Relaxed structures from a DFT study of Ir on Si's site in ZrSiO4 (I41/amd)

They can include metastable forms and reference structures, such as a clean host or a free molecule. Learned potentials proposed many of the starting structures, and made any amorphous part.

A periodic cell (IrO168Si41Zr42, charge +3, atomic moments summing to 1.8 μB), relaxed in r2SCAN with forces of up to 0.13 eV/Å left:
252
Lattice="-13.2452 0 5.988 -6.6226 -13.2452 0 3.3113 3.3113 14.9701" pbc="T T T"
O -4.545 -8.246 0.31
Si -3.308 -4.959 0.749
O -6.158 -10.225 1.141
O -3.315 -6.18 1.822
O -3.29 -3.738 1.822
O -10.001 -12.811 1.92
Ir -6.802 -11.59 2.064
Si -6.619 -4.902 2.263
Zr -3.323 -1.663 2.27
O -7.822 -8.367 2.643
O -5.406 -8.223 2.67
O -5.401 -1.649 2.684
O -1.192 -1.571 2.651
O -7.84 -4.943 3.323
O -5.397 -4.942 3.322
O -12.095 -11.589 3.366
O -7.966 -11.594 3.403
O -5.495 -11.591 3.381
Si -6.623 -8.289 3.747
Zr -9.931 -4.961 3.746
Zr -10.114 -11.589 3.825
Zr -3.307 -4.968 3.756
Si -6.626 -1.647 3.753
O -9.953 -9.505 4.2
O -9.923 -7.066 4.162
O -3.311 -7.065 4.16
O -9.921 -2.872 4.165
O -3.287 -2.866 4.168
O -3.32 -0.43 4.208
O -13.256 -9.522 4.821
O -6.622 -9.537 4.795
O -13.257 -7.089 4.813
O -6.654 -7.07 4.811
O -6.629 -2.87 4.821
O -6.627 -0.43 4.828
O 0.007 -0.4 4.802
Zr -13.246 -5.03 5.22
Zr -6.625 -4.961 5.246
Si -9.93 -1.654 5.238
Zr -13.29 -11.601 5.28
Si -9.939 -8.272 5.253
Si -3.304 -1.663 5.263
Zr -6.626 -11.593 5.379
O -17.765 -11.59 5.61
O -15.349 -11.593 5.672
O -11.189 -11.591 5.714
O -8.737 -11.588 5.684
O -11.162 -4.975 5.666
O -8.72 -4.969 5.664
O -4.53 -4.965 5.664
O -2.092 -4.965 5.665
O -15.35 -8.298 6.319
O -11.162 -8.27 6.32
O -8.717 -8.282 6.315
O -4.547 -8.284 6.296
O -11.163 -1.687 6.302
O -4.529 -1.671 6.325
O -2.082 -1.652 6.329
O -8.721 -1.641 6.323
Si -16.567 -11.592 6.732
Zr -13.25 -8.308 6.743
Zr -6.636 -8.258 6.734
Si -9.938 -4.974 6.738
Si -3.311 -4.967 6.739
Zr -13.237 -1.841 6.727
Zr -6.617 -1.663 6.748
Si -9.946 -11.59 6.772
O -19.402 -12.957 7.133
O -13.26 -10.385 7.178
O -6.622 -10.376 7.189
O -13.252 -6.231 7.162
O -6.624 -6.183 7.159
O -13.255 -3.817 7.169
O -6.629 -3.748 7.159
O -6.635 0.427 7.179
O 0.005 0.438 7.19
O -16.615 -10.38 7.811
O -9.94 -10.367 7.83
O -9.938 -6.189 7.814
O -3.311 -6.19 7.806
O -9.943 -3.752 7.809
O -3.308 -3.749 7.816
O -9.991 0.443 7.813
O -3.315 0.432 7.829
Si -13.232 -11.602 8.25
Zr -16.551 -8.258 8.231
Zr -9.948 -8.275 8.239
Zr -3.321 -8.28 8.21
Si -6.624 -4.964 8.235
Zr -9.92 -1.68 8.238
Zr -3.309 -1.657 8.249
Si -13.245 -5.036 8.253
Si 0.003 1.653 8.275
O -7.857 -8.277 8.637
O -5.415 -8.276 8.633
O -14.476 -8.299 8.666
O -12.037 -8.293 8.664
O -12.023 -1.715 8.664
O -7.845 -1.653 8.669
O -5.404 -1.657 8.666
O -1.212 -1.657 8.668
O -14.464 -11.596 9.311
O -12.023 -11.595 9.325
O -14.466 -4.993 9.312
O -12.025 -4.99 9.314
O -7.844 -4.96 9.307
O -5.405 -4.96 9.307
O -1.218 1.648 9.33
O 1.227 1.65 9.329
Zr -16.487 -11.593 9.739
Si -13.254 -8.292 9.738
Si -6.636 -8.278 9.692
Zr -9.929 -4.971 9.738
Zr -3.31 -4.958 9.724
Si -13.239 -1.65 9.744
Si -6.62 -1.65 9.739
Si 0.006 -1.658 9.741
Zr -3.304 1.659 9.75
O -16.577 -9.508 10.144
O -3.367 -7.055 10.144
O -9.942 -9.495 10.168
O -9.946 -7.057 10.161
O -9.927 -2.875 10.157
O -3.309 -2.872 10.164
O -9.949 -0.433 10.151
O -3.305 -0.427 10.165
O -13.252 -9.509 10.812
O -6.641 -9.494 10.775
O -13.253 -7.069 10.807
O -6.643 -7.061 10.772
O -13.27 -2.867 10.809
O -6.622 -2.87 10.813
O -6.625 -0.432 10.812
O 0.009 -0.438 10.817
Si -16.568 -8.285 11.219
Si -9.972 -8.274 11.228
Si -3.368 -8.279 11.187
Zr -13.243 -4.976 11.237
Zr -6.614 -4.947 11.221
Si -9.937 -1.654 11.23
Si -3.308 -1.648 11.231
Zr 0.017 1.64 11.24
Zr -6.598 1.651 11.254
O -17.768 -11.594 11.641
O -15.332 -11.593 11.648
O -4.53 -4.957 11.649
O -11.147 -4.966 11.658
O -8.699 -4.98 11.659
O -2.09 -4.968 11.659
O 2.1 1.646 11.659
O -4.514 1.673 11.668
O -2.067 1.684 11.671
O -15.35 -8.289 12.292
O -11.163 -8.273 12.324
O -8.745 -8.27 12.311
O -4.547 -8.279 12.345
O -11.161 -1.656 12.298
O -8.716 -1.652 12.301
O -4.526 -1.638 12.307
O -2.09 -1.64 12.308
Zr -6.71 -8.275 12.597
Zr -13.262 -8.283 12.721
Si -9.923 -4.97 12.725
Si -3.314 -4.95 12.718
Zr -13.244 -1.681 12.748
Zr -6.623 -1.66 12.733
Zr 0.004 -1.65 12.73
Si -9.927 1.652 12.726
Si -3.29 1.69 12.732
O -13.245 -6.193 13.15
O -6.554 -6.225 13.149
O -13.238 -10.371 13.158
O -6.548 -10.327 13.157
O -13.241 -3.756 13.154
O -6.611 -3.768 13.156
O -6.612 0.436 13.158
O 0.015 0.46 13.166
O -16.557 -10.374 13.793
O -9.902 -10.336 13.806
O -9.908 -6.195 13.799
O -3.319 -6.184 13.794
O -9.924 -3.753 13.8
O -3.318 -3.723 13.793
O -9.932 0.433 13.798
O -3.296 0.473 13.806
Zr -3.187 -8.278 14.024
Zr -9.939 -8.264 14.24
Si -13.242 -4.977 14.226
Si -6.605 -4.995 14.22
Zr -9.929 -1.659 14.22
Zr -3.31 -1.592 14.201
Si -6.612 1.656 14.231
Si 0.024 1.689 14.229
O -14.468 -8.281 14.643
O -7.531 -8.275 14.599
O -7.835 -1.665 14.647
O -5.391 -1.651 14.65
O -12.008 -8.276 14.653
O -12.021 -1.66 14.653
O -1.221 -1.644 14.652
O -14.461 -4.973 15.3
O -12.017 -4.976 15.293
O -7.823 -4.991 15.297
O -5.382 -5.007 15.3
O -7.834 1.654 15.302
O -5.388 1.665 15.299
O -1.196 1.688 15.303
O 1.246 1.698 15.308
O -4.911 -8.279 15.394
Si -13.247 -8.279 15.709
Zr -9.928 -4.955 15.712
Zr -3.31 -4.785 15.701
Si -6.615 -1.656 15.719
Zr -9.924 1.644 15.719
Zr -3.298 1.679 15.724
Si -6.522 -8.278 15.849
O -16.611 -9.505 16.133
O -9.888 -9.476 16.136
O -9.891 -7.061 16.134
O -9.927 -2.882 16.142
O -3.318 -2.808 16.148
O -9.926 -0.44 16.145
O -3.302 -0.393 16.146
O -13.241 -9.497 16.785
O -13.243 -7.062 16.785
O -13.241 -2.876 16.801
O -6.599 -2.881 16.789
O -6.62 -0.439 16.795
O -6.69 -7.056 16.888
Si -9.955 -8.268 17.212
Zr -13.246 -4.962 17.21
Zr -6.641 -4.956 17.231
Si -9.929 -1.662 17.213
Zr -6.616 1.651 17.215
O -11.154 -4.995 17.633
O -8.717 -4.974 17.645
O -4.525 1.683 17.642
O -8.706 1.655 17.65
O -15.35 -8.28 18.213
O -11.177 -8.278 18.27
O -11.146 -1.67 18.29
O -8.711 -1.675 18.289
Zr -13.215 -8.279 18.669
Si -9.943 -4.996 18.711
Si -9.928 1.64 18.713
O -13.258 -6.196 19.138
O -13.234 -3.747 19.136
O -6.631 2.885 19.142
O -9.935 0.411 19.786
O -9.935 2.874 19.787
Si -13.247 -4.967 20.203
O -12.021 -1.657 20.635

A periodic cell (IrO168Si41Zr42, charge -3, atomic moments summing to 1.8 μB), relaxed in r2SCAN:
252
Lattice="-13.2452 0 5.988 -6.6226 -13.2452 0 3.3113 3.3113 14.9701" pbc="T T T"
O -4.521 -8.282 0.317
O -7.583 -12.944 0.716
Si -3.318 -4.969 0.751
O -6.664 -10.343 1.047
O -9.996 -12.812 1.782
O -3.307 -6.195 1.816
O -3.355 -3.769 1.842
Ir -6.248 -12.268 2.014
Si -6.627 -4.989 2.235
Zr -3.296 -1.647 2.223
O -7.853 -8.275 2.673
O -5.392 -8.297 2.682
O -5.398 -1.665 2.662
O -1.245 -1.707 2.706
O -12.036 -11.587 3.329
O -7.846 -4.97 3.315
O -5.413 -4.982 3.32
O -7.856 -11.656 3.446
Zr -9.812 -11.597 3.744
Si -6.625 -8.29 3.731
Zr -9.937 -4.968 3.741
Zr -3.319 -4.964 3.735
Si -6.608 -1.661 3.742
O -9.931 -9.486 4.175
O -9.937 -7.049 4.174
O -3.313 -7.042 4.179
O -9.934 -2.879 4.169
O -3.326 -2.891 4.181
O -3.321 -0.451 4.162
O -13.246 -9.48 4.817
O -6.636 -9.468 4.844
O -6.622 -7.055 4.801
O -13.24 -7.042 4.819
O -6.607 -2.882 4.811
O -6.615 -0.444 4.816
O 0.032 -0.477 4.852
Zr -13.225 -11.582 5.222
Zr -6.618 -11.585 5.167
Si -9.936 -8.272 5.242
Zr -6.623 -4.977 5.23
Si -9.931 -1.656 5.243
Si -3.313 -1.659 5.236
Zr -13.249 -4.926 5.261
O -17.727 -11.555 5.628
O -15.31 -11.584 5.676
O -11.158 -11.587 5.686
O -8.705 -11.579 5.736
O -11.147 -4.965 5.665
O -8.71 -4.968 5.665
O -4.537 -4.97 5.669
O -2.093 -4.969 5.671
O -15.329 -8.267 6.302
O -11.154 -8.271 6.319
O -8.722 -8.263 6.322
O -4.521 -8.271 6.325
O -11.122 -1.657 6.337
O -8.693 -1.667 6.298
O -4.528 -1.655 6.318
O -2.097 -1.655 6.317
Si -16.546 -11.578 6.745
Zr -13.249 -8.266 6.736
Zr -6.623 -8.293 6.727
Si -9.93 -4.963 6.737
Si -3.315 -4.965 6.736
Zr -6.621 -1.649 6.733
Zr -13.27 -1.492 6.743
Si -9.945 -11.583 6.755
O -13.261 -3.742 7.141
O -13.226 -10.357 7.166
O -6.618 -10.354 7.179
O -13.243 -6.184 7.173
O -6.628 -6.19 7.155
O -6.624 -3.747 7.156
O -6.601 0.437 7.167
O 0.01 0.421 7.181
O -16.517 -10.357 7.816
O -9.945 -10.363 7.833
O -9.938 -6.183 7.81
O -3.312 -6.182 7.811
O -9.911 -3.751 7.815
O -3.314 -3.745 7.806
O -9.88 0.436 7.811
O -3.32 0.441 7.831
Si -13.221 -11.582 8.23
Zr -16.57 -8.292 8.235
Zr -9.935 -8.275 8.235
Si -6.629 -4.969 8.222
Si -13.252 -4.939 8.223
Zr -9.942 -1.645 8.231
Zr -3.308 -1.647 8.231
Si 0.013 1.656 8.224
Zr -3.312 -8.276 8.254
O -14.463 -8.268 8.656
O -12.023 -8.269 8.667
O -7.848 -8.273 8.659
O -5.403 -8.281 8.663
O -11.991 -1.768 8.708
O -7.835 -1.658 8.651
O -5.396 -1.655 8.661
O -1.221 -1.659 8.66
O -14.419 -11.585 9.32
O -11.998 -11.582 9.305
O -14.468 -4.961 9.307
O -12.033 -4.956 9.305
O -7.846 -4.969 9.299
O -5.408 -4.965 9.289
O -1.206 1.655 9.307
O 1.235 1.66 9.304
O -18.499 -11.517 9.519
Zr -9.913 -11.583 9.736
Si -13.249 -8.269 9.73
Si -6.628 -8.282 9.728
Zr -9.944 -4.957 9.726
Zr -3.317 -4.965 9.723
Si -13.245 -1.663 9.73
Si 0.003 -1.655 9.725
Si -6.621 -1.65 9.725
Zr -16.542 -11.575 9.797
O -3.312 -2.866 10.144
O -16.506 -9.474 10.178
O -9.935 -9.49 10.161
O -9.939 -7.051 10.156
O -3.329 -7.055 10.156
O -9.908 -2.886 10.171
O -9.908 -0.445 10.169
O -3.303 -0.43 10.161
O -13.24 -9.487 10.805
O -6.642 -9.504 10.793
O -13.251 -7.053 10.805
O -6.633 -7.052 10.786
O -13.262 -2.887 10.817
O -6.628 -2.868 10.797
O -6.613 -0.432 10.799
O 0.009 -0.432 10.788
Zr -13.227 -11.582 11.217
Si -16.547 -8.258 11.24
Si -9.941 -8.27 11.228
Si -3.312 -8.276 11.246
Zr -13.254 -4.956 11.224
Zr -6.636 -4.958 11.214
Si -9.921 -1.661 11.235
Si -3.308 -1.654 11.226
Zr 0.024 1.665 11.225
O -8.732 -4.954 11.64
O -4.543 -4.929 11.616
O -2.098 -4.941 11.62
O -4.517 1.654 11.649
O -15.295 -11.585 11.694
O -11.165 -4.967 11.655
O -2.08 1.671 11.655
O 2.119 1.668 11.653
O -17.75 -11.58 11.753
O -15.331 -8.255 12.316
O -11.164 -8.271 12.293
O -8.728 -8.272 12.3
O -4.563 -8.312 12.266
O -11.135 -1.669 12.313
O -8.702 -1.653 12.31
O -4.533 -1.653 12.29
O -2.086 -1.658 12.29
Zr -13.246 -8.271 12.73
Zr -6.629 -8.25 12.725
Si -9.942 -4.966 12.723
Si -3.323 -4.945 12.693
Zr 0 -1.655 12.718
Zr -13.24 -1.644 12.718
Zr -6.614 -1.646 12.724
Si -3.301 1.65 12.727
Si -9.894 1.66 12.766
O -13.219 -10.361 13.15
O -6.699 -6.129 13.086
O -6.632 -3.719 13.147
O -6.598 0.442 13.146
O -0.04 0.434 13.105
O -6.584 -10.37 13.175
O -13.242 -6.184 13.152
O -13.244 -3.745 13.153
O -3.34 -6.177 13.714
O -16.502 -10.362 13.832
O -9.946 -10.371 13.792
O -9.947 -6.187 13.792
O -9.934 -3.749 13.797
O -3.314 -3.726 13.758
O -9.885 0.434 13.831
O -3.309 0.426 13.791
Zr -9.938 -8.284 14.227
Si -13.244 -4.963 14.221
Si -6.643 -4.953 14.207
Zr -9.93 -1.657 14.23
Zr -3.309 -1.682 14.234
Si -0.01 1.623 14.214
Si -6.602 1.661 14.216
Zr -3.375 -8.286 14.326
O -5.545 -7.989 14.525
O -12.032 -8.273 14.644
O -12.02 -1.664 14.648
O -5.406 -1.649 14.641
O -1.219 -1.649 14.64
O -14.464 -8.268 14.651
O -7.898 -8.292 14.663
O -7.84 -1.65 14.652
O -14.467 -4.966 15.285
O -12.026 -4.963 15.294
O -7.861 -4.967 15.282
O -5.43 -4.955 15.276
O 1.169 1.442 15.29
O -7.82 1.658 15.282
O -5.388 1.654 15.293
O -1.248 1.654 15.266
Si -13.246 -8.274 15.724
Si -6.634 -8.252 15.704
Zr -3.321 -5.1 15.689
Zr -9.933 -4.974 15.723
Si -6.618 -1.658 15.721
Zr -9.915 1.658 15.728
Zr -3.302 1.651 15.721
O -16.539 -9.492 16.147
O -9.959 -9.501 16.148
O -9.949 -7.06 16.147
O -9.933 -2.879 16.143
O -3.314 -2.883 16.13
O -9.945 -0.447 16.146
O -3.314 -0.44 16.148
O -13.242 -9.502 16.781
O -6.639 -7.052 16.802
O -13.238 -7.047 16.781
O -13.245 -2.875 16.784
O -6.626 -2.877 16.79
O -6.609 -0.437 16.789
Si -9.933 -8.281 17.228
Zr -13.248 -4.968 17.216
Zr -6.609 -4.984 17.214
Si -9.936 -1.662 17.221
Zr -6.605 1.658 17.212
O -8.715 -4.957 17.639
O -11.15 -4.95 17.641
O -8.687 1.595 17.582
O -4.521 1.646 17.645
O -11.166 -8.275 18.287
O -15.315 -8.248 18.258
O -11.161 -1.665 18.283
O -8.709 -1.663 18.281
Zr -13.266 -8.275 18.73
Si -9.93 -4.949 18.716
Si -9.877 1.64 18.694
O -13.228 -6.167 19.119
O -13.253 -3.741 19.132
O -6.608 2.864 19.127
O -9.917 0.41 19.736
O -9.725 2.869 19.703
Si -13.242 -4.962 20.207
O -12.038 -1.659 20.629

A periodic cell (IrO168Si41Zr42, charge -2, atomic moments summing to 0.9 μB), relaxed in r2SCAN:
252
Lattice="-13.2452 0 5.988 -6.6226 -13.2452 0 3.3113 3.3113 14.9701" pbc="T T T"
O -4.519 -8.28 0.317
Si -3.298 -4.967 0.748
O -6.504 -12.97 0.934
O -6.697 -10.378 1.051
O -9.477 -12.719 1.837
O -3.295 -6.182 1.823
O -3.301 -3.744 1.821
Si -6.612 -4.977 2.235
Zr -3.266 -1.667 2.244
Ir -7.312 -12.055 2.466
O -5.396 -8.266 2.66
O -7.845 -8.241 2.718
O -1.203 -1.706 2.668
O -5.374 -1.631 2.662
O -11.994 -11.609 3.307
O -5.391 -4.962 3.312
O -7.833 -4.944 3.311
O -5.524 -11.638 3.374
Zr -9.921 -4.958 3.732
Zr -3.304 -4.975 3.746
Si -6.599 -1.645 3.732
Zr -9.841 -11.531 3.83
O -8.008 -10.714 3.762
Si -6.594 -8.264 3.758
O -9.902 -2.873 4.143
O -3.31 -0.451 4.133
O -10.142 -9.435 4.193
O -3.299 -7.056 4.171
O -9.925 -7.018 4.19
O -3.301 -2.882 4.167
O -13.23 -9.495 4.812
O -13.241 -7.061 4.816
O -6.628 -7.006 4.802
O -6.597 -2.864 4.804
O 0.006 -0.471 4.843
O -6.614 -0.431 4.809
O -6.373 -9.374 4.925
Zr -13.234 -11.587 5.236
Zr -6.662 -11.521 5.176
Zr -13.234 -4.982 5.238
Zr -6.614 -4.956 5.233
Si -9.901 -1.661 5.222
Si -3.305 -1.649 5.23
Si -9.963 -8.242 5.257
O -17.729 -11.567 5.615
O -15.317 -11.587 5.678
O -11.176 -11.589 5.701
O -11.142 -4.966 5.665
O -4.52 -4.965 5.667
O -2.081 -4.966 5.665
O -8.703 -4.943 5.665
O -8.744 -11.774 5.779
O -15.331 -8.281 6.308
O -8.713 -8.304 6.294
O -11.114 -1.711 6.287
O -8.687 -1.652 6.298
O -2.098 -1.656 6.318
O -4.526 -1.645 6.304
O -11.156 -8.218 6.359
O -4.479 -8.208 6.362
Si -16.56 -11.586 6.731
Zr -13.249 -8.291 6.747
Zr -6.592 -8.262 6.737
Si -9.922 -4.964 6.737
Si -3.3 -4.965 6.736
Zr -13.21 -1.683 6.651
Zr -6.611 -1.643 6.734
Si -9.978 -11.632 6.791
O -13.231 -3.79 7.144
O -13.257 -10.37 7.172
O -6.669 -10.346 7.184
O -13.245 -6.214 7.17
O -6.621 -6.168 7.16
O -6.613 -3.733 7.163
O -6.63 0.435 7.171
O 0.008 0.424 7.184
O -16.587 -10.37 7.806
O -9.951 -10.382 7.83
O -9.909 -6.185 7.811
O -3.282 -6.176 7.816
O -9.918 -3.751 7.815
O -3.31 -3.746 7.808
O -9.968 0.429 7.788
O -3.402 0.418 7.882
Si -13.293 -11.59 8.248
Si -6.645 -11.586 8.223
Zr -16.57 -8.286 8.231
Zr -9.924 -8.284 8.24
Zr -3.292 -8.275 8.24
Si -13.236 -4.986 8.231
Si -6.615 -4.954 8.233
Zr -9.937 -1.65 8.227
Zr -3.309 -1.662 8.245
O -14.465 -8.283 8.665
O -12.019 -8.286 8.676
O -7.841 -8.259 8.663
O -5.392 -8.268 8.668
O -12 -1.691 8.652
O -7.842 -1.656 8.657
O -5.402 -1.664 8.661
O -1.223 -1.658 8.664
O -14.518 -11.595 9.307
O -12.065 -11.579 9.323
O -14.455 -4.974 9.305
O -12.014 -4.985 9.303
O -7.831 -4.958 9.309
O -5.393 -4.963 9.3
O -1.239 1.64 9.311
O 1.204 1.673 9.296
Zr -16.735 -11.589 9.71
Si -13.245 -8.279 9.736
Si -6.619 -8.273 9.729
Zr -9.923 -4.965 9.73
Zr -3.299 -4.97 9.728
Si -13.218 -1.659 9.721
Si -6.624 -1.657 9.728
Si 0.002 -1.655 9.727
Zr -3.338 1.651 9.754
O -3.288 -7.061 10.149
O -9.947 -0.439 10.148
O -16.576 -9.49 10.161
O -9.919 -9.496 10.169
O -9.914 -7.059 10.162
O -9.92 -2.882 10.161
O -3.311 -2.876 10.154
O -3.307 -0.441 10.181
O -13.241 -9.494 10.812
O -6.631 -9.497 10.794
O -13.236 -7.057 10.806
O -6.619 -7.054 10.802
O -13.225 -2.891 10.791
O -6.621 -2.877 10.8
O -6.619 -0.441 10.802
O 0 -0.438 10.802
Zr -13.294 -11.588 11.214
Si -16.544 -8.275 11.235
Si -9.912 -8.276 11.239
Si -3.291 -8.283 11.227
Zr -13.235 -4.96 11.227
Zr -6.611 -4.967 11.23
Si -9.93 -1.653 11.222
Si -3.306 -1.666 11.24
Zr -0.006 1.657 11.208
O -8.705 -4.966 11.649
O -4.522 -4.959 11.633
O -2.079 -4.94 11.626
O -17.792 -11.565 11.671
O -15.347 -11.592 11.659
O -11.143 -4.977 11.652
O -4.542 1.649 11.66
O -2.099 1.658 11.657
O -15.31 -8.285 12.294
O -11.135 -8.275 12.305
O -8.698 -8.278 12.323
O -4.53 -8.281 12.262
O -11.142 -1.665 12.303
O -4.529 -1.663 12.304
O -2.082 -1.67 12.304
O -8.707 -1.65 12.293
Si -16.565 -11.581 12.719
Zr -13.228 -8.279 12.724
Zr -6.588 -8.278 12.72
Si -9.923 -4.972 12.724
Si -3.297 -4.954 12.705
Zr -6.616 -1.653 12.722
Zr 0.004 -1.655 12.722
Zr -13.242 -1.631 12.711
Si -3.319 1.646 12.73
O -13.234 -10.366 13.146
O -6.594 -10.375 13.13
O -13.229 -6.184 13.148
O -6.642 -6.179 13.149
O -13.236 -3.743 13.143
O -6.612 -3.743 13.142
O -6.624 0.434 13.144
O -0.023 0.438 13.148
O -3.277 -6.193 13.727
O -16.553 -10.364 13.798
O -9.934 -10.374 13.8
O -9.914 -6.192 13.796
O -9.93 -3.749 13.79
O -3.309 -3.742 13.776
O -9.941 0.44 13.795
O -3.295 0.431 13.806
Zr -9.903 -8.284 14.24
Si -13.232 -4.96 14.215
Si -6.622 -4.958 14.224
Zr -9.936 -1.656 14.212
Zr -3.304 -1.691 14.241
Si -6.615 1.656 14.21
Si 0.012 1.663 14.214
Zr -3.275 -8.281 14.27
O -14.441 -8.274 14.641
O -12.001 -8.276 14.642
O -5.401 -8.209 14.567
O -12.023 -1.659 14.647
O -7.841 -1.663 14.641
O -5.403 -1.647 14.642
O -1.205 -1.648 14.648
O -7.813 -8.356 14.718
O -14.452 -4.96 15.285
O -12.014 -4.962 15.289
O -5.412 -4.959 15.298
O -7.849 -4.938 15.284
O 1.233 1.61 15.274
O -7.834 1.659 15.278
O -5.393 1.652 15.284
O -1.187 1.735 15.314
Si -13.222 -8.276 15.713
Si -6.535 -8.216 15.719
Zr -3.316 -5.109 15.721
Zr -9.921 -4.965 15.719
Si -6.621 -1.656 15.712
Zr -9.94 1.653 15.693
Zr -3.298 1.655 15.716
O -16.537 -9.503 16.138
O -9.937 -9.497 16.147
O -9.918 -7.058 16.144
O -9.939 -2.875 16.131
O -3.311 -2.872 16.131
O -9.928 -0.446 16.127
O -3.289 -0.426 16.149
O -13.22 -9.499 16.778
O -13.224 -7.053 16.779
O -6.671 -7.008 16.779
O -13.238 -2.875 16.787
O -6.619 -2.866 16.793
O -6.618 -0.43 16.775
Si -9.907 -8.276 17.224
Zr -13.237 -4.964 17.21
Zr -6.609 -4.958 17.237
Si -9.929 -1.659 17.208
Zr -6.612 1.658 17.197
O -11.151 -4.97 17.641
O -8.724 -4.925 17.62
O -11.155 1.603 17.594
O -8.701 1.609 17.589
O -4.508 1.658 17.628
O -15.301 -8.279 18.26
O -11.136 -8.268 18.289
O -11.15 -1.665 18.279
O -8.706 -1.665 18.276
Zr -13.235 -8.273 18.709
Si -9.926 -4.965 18.709
Si -9.925 1.618 18.654
O -13.228 -6.177 19.121
O -13.237 -3.742 19.135
O -6.604 2.87 19.121
O -9.917 0.401 19.733
O -9.921 2.851 19.67
Si -13.24 -4.966 20.205
O -12.016 -1.657 20.63
